Y4NbN5 (I4) | r2SCAN | cell volume per atom: 13.7 Å³/atom
MoSnSe$_4$ (molybdenum tin selenide) (#59) | r²SCAN+rVV10 | cell volume per atom: 23.7 Å³/atom
Ni-Sn compound Ni$_3$Sn (#59) | PBEsol | cell volume per atom: 12.4 Å³/atom [expt.: Ni3Sn (Fm-3m): volume = 13.37 Å³/atom (diffraction)]
ordered In$_{0.5}$Ga$_{0.5}$GeTe$_3$ (#149) | r²SCAN+D3(BJ)-ATM | cell volume per atom: 31.2 Å³/atom
Ce$_3$SnS$_8$ (cerium tin sulfide) (#221) | MS1 | cell volume per atom: 23.4 Å³/atom
Ca-Pd-Pt-Al compound Ca$_2$Pd$_3$Pt$_3$Al$_4$ (#65) | vdW-DF2 | cell volume per atom: 19.3 Å³/atom
NiAgCu3 (R3m) | r2SCAN | cell volume per atom: 12.5 Å³/atom
RbScTe$_2$ (rubidium scandium telluride) (#194) | r²SCAN+D3(BJ) | cell volume per atom: 33.5 Å³/atom
Co-Pt-Ni compound Co$_4$PtNi$_8$ (#12) | EAM (force field) | cell volume per atom: 11.1 Å³/atom
MnTiVS4 (Cm) | PBEsol | cell volume per atom: 14.8 Å³/atom
AgAuO$_2$ (silver gold oxide) (#11) | r²SCAN+D3(BJ) | cell volume per atom: 14.2 Å³/atom
orthorhombic SmSeO₃Cl (Pnma) | MACE-MPA-0+D3(BJ) (machine-learned potential) | cell volume per atom: 19.2 Å³/atom
La$_3$O$_3$S (#148) | r2SCAN | cell volume per atom: 21.0 Å³/atom
LiAgAl2S4 (I-4) | rSCAN | cell volume per atom: 20.5 Å³/atom
Al2PbBr6 (R3) | rev-vdW-DF2 | cell volume per atom: 33.3 Å³/atom
TaVGe (P4/nmm) | r2SCAN | cell volume per atom: 15.2 Å³/atom
gallium-III (#139) | r2SCAN | cell volume per atom: 17.8 Å³/atom [expt.: Ga (Cmcm): volume = 18.63 Å³/atom (220 K, diffraction)]
Ba-Rh-Cu-Sn compound BaRhCuSn$_2$ (#22) | PET-MAD-S 1.6 (machine-learned potential) | cell volume per atom: 24.3 Å³/atom
FeCoNi$_6$B$_4$ (iron cobalt nickel boride) (#38) | PBEsol | cell volume per atom: 8.5 Å³/atom
ordered In$_{0.6}$Ga$_{0.4}$As$_{0.3}$P$_{0.3}$Sb$_{0.4}$ (#21) | r2SCAN | cell volume per atom: 27.7 Å³/atom
AgCuAl2Se4 (I-42m) | r2SCAN | cell volume per atom: 23.0 Å³/atom
As$_2$NNi$_2$Sr$_2$ (#2) | PBEsol | cell volume per atom: 18.3 Å³/atom
SrPb$_2$Se$_3$ (strontium lead selenide) (#71) | PBEsol | cell volume per atom: 29.0 Å³/atom
Al$_3$As$_5$GaIn$_3$P$_2$ (#8) | r2SCAN | cell volume per atom: 24.4 Å³/atom